Ru3Sn7 (Im-3m): calculated and measured properties

Volume: calculated: SCAN 20.45 Å³/atom; MS2 20.83 Å³/atom; HSE06+D3 19.54 Å³/atom; vdW-DF3-opt2 20.85 Å³/atom; vdW-DF-cx 20.51 Å³/atom; DFT (PBEsol) 20.38 Å³/atom; hybrid DFT (HSE06) 20.29 Å³/atom; DFT (r2SCAN) 20.75 Å³/atom; r2SCANh 20.48 Å³/atom; LAK 21.82 Å³/atom; DFT (LDA) 19.92 Å³/atom; PBE+D3 20.56 Å³/atom; rVV10 21.91 Å³/atom; PBE0 20.37 Å³/atom | lab: 20.46 Å³/atom (293 K, diffraction)
Bulk modulus: calculated: DFT (r2SCAN) 120 GPa | lab: 118.1 GPa (powder, synchrotron X-ray diffraction in a diamond anvil cell below 8 GPa)
Band gap: calculated: DFT (r2SCAN) 0.00 eV; DFT (PBE) 0.00 eV | lab: 0 eV (metallic, no gap)